DFT results

Al4 Cu1 Ru1 (P4/nmm), -2% (001) biaxial strain by r2SCAN (remark: doubtful) -> energy relative to the unstrained structure 6.733 meV/atom
cubic perovskite YAlO₃ (Pm3̄m) by PBE -> V/N 10.2 Å³/atom; vs observed: YAlO3 (P63/mmc): volume = 12.34 Å³/atom (diffraction)
Mg6 S5 Te1 (P3m1) by SevenNet-l3i5 (machine-learned potential) -> V/N 24.8 Å³/atom
Cr1 Li1 S2 (C2/m), ε_[001] = +0.5%, uniaxial by PBEsol -> net magnetization 0.00 μB per atom
GeSi14C (P3m1), +1.6% uniaxial strain along [11-20] by PBEsol -> density of states N(E) averaged over approximately EF ± 0.4 eV 0.078 states/eV per atom, energy relative to the unstrained structure 1.975 meV/atom, uniaxial stress (tension positive) 2.175 GPa
Sc2Ge2Se5, sheet, +1% biaxial strain in its plane by PBE -> E_vac − E_CBM 5.01 eV
Al1 As6 In7 P2 (Pm) by PBE+D3 -> V/N 27.3 Å³/atom
As1 F1 H4 (P6₃mc) by PBE+D4 -> computed minimum direct band gap 4.936 eV
Ir2 Mg1 O4 (Fd3̄m) by PET-OMAD-S (machine-learned potential) -> V/N 11.5 Å³/atom
Na3Cl2I (P-3m1) by LDA -> bulk modulus B 27 GPa
Mg2 O4 Pt1 (Imma), ε_[001] = -1.5%, uniaxial by LDA -> unit cell dimension a 5.903 Å, lattice parameter b 6.130 Å, c-axis lattice parameter 8.292 Å, ρ 6.812 g/cc, ⟨dNN⟩ 1.981 Å, distance from oxygen to the closest atom in its first coordination shell 1.929 Å
Al2 Ga1 In1 N4 (Cm), -1% (001) biaxial strain by PBE -> computed energy band gap 1.59 eV
Al1 Ga3 N4 (P3m1), +2.4% (101̄0) biaxial strain by PET-OMat-S (machine-learned potential) -> energy relative to the unstrained structure 14.95 meV/atom, half-trace of the in-plane stress tensor (compression negative) 8.435 GPa
AsSbSTe2, sheet by PBEsol -> ionization energy 4.78 eV
Cr5 La3 O14 Si1 (P3) by PBE+U -> net magnetization 0.65 μB per atom
NbMoO4 (Cmmm) by rSCAN -> total density of states (TDOS) at EF 0.566 states/eV per atom